Simulation summary

cubic GaVO4 (gallium orthovanadate) (space group #216) was studied in HSE06 hybrid DFT, where its lowest optical phonon at the zone centre (negative if imaginary) equals -47.59 cm⁻¹.
Within GGA-PBEsol, trigonal Zn5S4Te (space group #156) (remark: without LO-TO splitting) is found to have a highest zone-center phonon frequency of 338 cm⁻¹.
Within GGA-PBEsol, tetragonal LiLa2AuO2Te2 (space group #115) ((001) in-plane biaxial strain of +1.5%, no out-of-plane cell relaxation) is found to have a lowest optical phonon at the zone centre (negative if imaginary) of 35.36 cm⁻¹.
Within HSE06 hybrid DFT, Zn2SSe (space group P3m1) (+0.5% biaxial strain in the (0001) plane) is found to have a calculated band gap of 2.7 eV.
Within GGA-PBEsol, hexagonal HfIrGe (space group #187) is found to have a calculated band gap of 0.0 eV. In experiments on HfIrGe (Pnma), the band gap is 0 eV (a metal, no gap).
Within r2SCAN meta-GGA, trigonal Sr3SSe2 (space group #164) (+0.5% axial strain in the [1-100] direction) is found to have a volume of 30 Å³ per atom.
Within HSE06 hybrid DFT, tetragonal MgZn4SSe4 (space group #119) (+2% axial strain in the [001] direction) is found to have a calculated band gap of 2.6 eV.
Within SevenNet-l3i5 (machine-learned potential), monoclinic Ba3SrCa2F6 (space group #12) (remark: doubtful: it relaxed to a cell whose proportions differ from the given one's by over 8%) is found to have a formation energy of -2.9 eV per atom.